compound & symmetry & case & measured & functional & remark & result \\
\hline
imiterite (Ag2HgS2) & - & (100) surface, t_film = 11.6 Å & - & HSE06 & - & calculated energy gap 1.7 eV \\
LN-type zinc metastannate & - & point defect Cu_Sn, site fraction 1/8 & - & mBEEF & - & total magnetic moment per cell 1.003 Bohr magnetons; maximum local spin moment 0.827 Bohr magnetons \\
Mg4IrPdIn2 (11-20) & P-6m2 & t_film = 4.6 Å & - & LDA & doubtful: it includes the strain energy of another functional's geometry & surface formation energy 1.1 J/m² \\
Cd5STeSe3 & Cm & - & - & r2SCAN & - & crystallographic density D_x 6.744 g/cm^3; average nearest-neighbor distance 2.758 Å; lattice constant a 13.47 Å; b lattice parameter 4.043 Å; unit-cell parameter c 9.977 Å; lattice angle β of the conventional cell 119.7 degrees \\
Ba2CaB2Se3S3 & P1 & - & - & PBEsol & - & formation energy -1.3 eV/atom \\
Ba2SrCaSe4 & P2/m & neutral point defect Ba_i, cell size N_atoms = 32 & - & mBEEF & doubtful: the moment doesn't fit the electron count, so bands are partly filled on this k-mesh & total magnetic moment per cell 1.419 Bohr magnetons; maximum local spin moment 0.075 Bohr magnetons \\
ZrAg2In & Fm-3m & neutral point defect V_In, cell size N_atoms = 32 & - & r2SCAN & - & D(E) averaged from about 0.4 eV below to about 0.4 eV above E_F 0.370 states/eV per atom \\
CaZnAs (010) & C2/m & t_film = 4.2 Å & - & LDA & - & IP 3.3 eV \\
Ge3AsP2 & C2/m & sheet, 1 layer & - & rVV10 & doubtful & electron band mass 0.27 m_e \\
In2GaAs3 & R3 & point defect Si_Ga (site 1 of 2), site fraction 1/4 & - & HSE06 & doubtful: it includes the strain energy of another functional's geometry & ΔE_sub 1.7 eV \\
calcium stannate & R-3 & point defect Fe_Sn, site fraction 1/8 & undoped CaSnO3 (R-3): band gap = 4.4 eV (powder, optical absorption) & HSE06 & doubtful & calculated largest eigenvalue gap in the neighborhood of the Fermi level 2.701 eV \\
Ti2Mo8Ge3Si3 & P1 & neutral point defect Ti_Ge (next to 2 Ge and 8 Mo), cell size N_atoms = 32 & - & HSE06 & - & D(E) averaged from about 0.4 eV below to about 0.4 eV above E_F 0.451 states/eV per atom \\
Ti3Nb (010) & Amm2 & t_film = 6.3 Å & - & SevenNet-l3i5 (machine-learned potential) & doubtful & surface formation energy 1.5 J/m² \\
VIr3 & Pm-3m & point defect Ru_Ir, site fraction 1/24 & - & PBEsol & - & ΔE_sub 0.4 eV \\
beta-magnesium molybdate & C2/m & point defect Ga_Mg (site 2 of 2), Ga doping level: 25% & MgMoO4 (C2/m): optical gap = 4.97 eV (the energy at which the edge's Urbach tails converge, from 100 to 500 K, by optical absorption, on a single crystal) & LDA & doubtful: the moment doesn't fit the electron count, so bands are partly filled on this k-mesh & calculated largest eigenvalue gap in the neighborhood of the Fermi level 3.274 eV; calculated E_gap (HOMO-LUMO) 0.000 eV \\
magnesium orthosilicate & Cmc21 & point defect Ru_Si, site fraction 1/6 & - & mBEEF & doubtful: differences from other cells or methods may come from unequal k-meshes, smearings or other settings & maximum local spin moment 1.478 Bohr magnetons \\